Simulation summary

According to LAK, beta-NbPt3 has a formation energy of -0.69 eV/atom. According to DFT-LDA, monoclinic CdCuO6Se2 in P2_1/c has a formation energy of -1.06 eV/atom. At the optB88-vdW level, tetragonal TlSe in I4/mcm shows a formation energy of -0.28 eV/atom. Experimentally, it has a formation enthalpy of -61 kJ/mol (α, 298.15 K, electrochemical cell). At the MACE-MPA-0 (a learned potential that was trained on PBE), at its own relaxed structure and not DFT's level, Co3S4 in Fd-3m shows a formation energy of -0.43 eV/atom. In experiments on it, the formation enthalpy is -360 kJ/mol (298 K, thermochemical tables). At the vdW-DF3-opt2 level, alpha-manganese orthosilicate shows a formation energy of -2.08 eV/atom. In the lab, it shows a formation enthalpy of -413.5 kcal/mol (tephroite, 298 K). At the optB86b-vdW level, spinel CuRh2S4 in Fd-3m shows a formation energy of -0.50 eV/atom. According to r2SCAN meta-GGA, monoclinic InNbO4 (indium niobate) in P2/c has a formation energy of -2.52 eV/atom. At the r2SCAN0 level, C14 ZrAl2 in P63/mmc shows a formation energy of -0.67 eV/atom. Experimentally, it has a formation enthalpy of -40.8 kcal/mol (298 K). At the r2SCAN meta-GGA level, CaTaO2N in Pmc21 shows a formation energy of -2.67 eV/atom. At the rev-vdW-DF2 level, orthorhombic LiClO4 (lithium perchlorate) in Pnma shows a formation energy of -0.63 eV/atom. Measurements on LiClO4 (Pnma) find a formation enthalpy of -381 kJ/mol (298.15 K). According to SCAN, chromium germanium carbide MAX phase has a formation energy of -0.04 eV/atom. According to optB88-vdW, K2Mg(CO3)2 in R-3m has a formation energy of -2.10 eV/atom.